Computed values

Task: estimate the PET-OMat (a learned potential that was trained on PBE), at its own relaxed structure and not DFT's result for orthorhombic CaCl2 (Pnnm).
Answer: average volume per atom 29.1 Å³/atom
Measurements on it find a volume of 28.09 Å³/atom (diffraction).

Q: What does r²SCAN-L give for anosovite-type tantalum(V) nitride?
A: The computed minimum direct energy gap is 1.66 eV.

Task: estimate the rev-vdW-DF2 result for marcasite-type RuP2 (Pnnm).
Answer: cell parameter a 5.134 Å, lattice parameter b 5.911 Å and lattice constant c 2.892 Å
When it is measured, a = 5.117, b = 5.891, c = 2.871 Å (diffraction, on the paper's own axes).

Task: estimate the HSEsol result for NaSi3BO8 (P-1).
Answer: computed bandgap 7.11 eV

Task: estimate the HISS result for tetragonal calcium tungstate (r2SCAN-optimized structure).
Answer: computed minimum direct energy gap 6.48 eV

Q: What does r²SCAN0 give for Cu2SrO2 (I4_1/amd)?
A: The ΔHf is -1.58 eV/atom.

Q: What does PBE+U give for Cr2K3P3S12 (P2_1/c) (remark: it relaxed far from the starting structure)?
A: The cell parameter a is 10.071 Å, the lattice parameter b is 12.811 Å, the lattice constant c is 19.758 Å and the angle between the a and c axes is 113.74 degrees.

Q: What does HSE06+D3 give for barium zinc tungstate (Fm-3m)?
A: The ΔHf is -2.60 eV/atom.

Q: What does optB88-vdW give for MnGeAs2 (I-42d)?
A: The computed minimum direct energy gap is 0.68 eV.

Q: What does DD-RSH-CAM with spin-orbit coupling give for InCsTe2 (C2/c) (based on the r²SCAN-rVV10 crystal structure)?
A: The computed bandgap is 2.67 eV.
Measurements on InCsTe2 (I4/mcm) find a band gap of 2.16 eV.

Task: estimate the r²SCANh result for L12 TaRh3 (Pm-3m).
Answer: ΔHf -0.74 eV/atom

Task: estimate the HSEsol result for Rb2ZrF6 (P-3m1).
Answer: cell parameter a 6.103 Å and lattice constant c 4.756 Å
In the lab, it shows a = 6.16, c = 4.82 Å (X-ray diffraction).

Q: What does B3LYP give for melilite-type CdSr2Ge2OS6?
A: The computed bandgap is 3.68 eV.
Experimentally, it has a band gap of 3.13 eV (powder, 295 K, diffuse reflectance).

Q: What does RPBE give for CdHgSBr (Cmmm)?
A: The average volume per atom is 50.2 Å³/atom.

Q: What does GGA-PBEsol give for Mn5Si3-type Zr5Si3?
A: The ΔHf is -0.89 eV/atom.
In the lab, it shows a formation enthalpy of -613 kJ/mol.

Q: What does GGA-PBE give for MnP-type iridium monosilicide (Pnma)?
A: The average volume per atom is 14.4 Å³/atom.
In the lab, it shows a volume of 13.99 Å³/atom (diffraction).

Q: What does revPBE give for Cd12Ge17B8O58 (P-4)?
A: The average volume per atom is 11.8 Å³/atom.
When Cd12Ge17B8O58 (P-4) is measured, the volume is 11.02 Å³/atom (293 K, diffraction).

Q: What does BEEF-vdW give for half-Heusler CoHfSb?
A: The ΔHf is -0.61 eV/atom.

Q: What does BEEF-vdW give for ZnGdCsTe3 (Cmcm)?
A: The cell parameter a is 4.516 Å, the lattice parameter b is 17.331 Å and the lattice constant c is 11.947 Å.
Experiment gives it a = 4.416, b = 16.715, c = 11.699 Å (153 K, diffraction, on the paper's own axes).

Task: estimate the MS2 result for Ti2GeC MAX phase (P6_3/mmc).
Answer: cell parameter a 3.069 Å and lattice constant c 12.882 Å
In the lab, it shows a = 3.079 Å (powder).

Task: estimate the BEEF-vdW result for SmAlO3 (Pnma) (remark: 4f levels left out).
Answer: computed minimum direct energy gap 4.86 eV

Q: What does GGA-PBEsol give for orthorhombic tungsten ditelluride?
A: The total magnetic moment per atom is 0.00 Bohr magnetons per atom.

Q: What does optB88-vdW give for fluorite-type barium fluoride?
A: The elastic stiffness c33 is 92.1 GPa, the elastic stiffness c44 is 24.8 GPa and the elastic stiffness c66 is 24.8 GPa.
In the lab, it shows a C44 of 25.67 GPa (298 K, ultrasonic pulse superposition).

Task: estimate the r²SCAN+rVV10, corrected for spin-orbit coupling result for cotunnite-type lead bromide (Pnma).
Answer: ΔHf -0.96 eV/atom
Experiment gives it a formation enthalpy of -278.7 kJ/mol, or -0.9628 eV/atom (standard enthalpy quoted from a thermochemical table).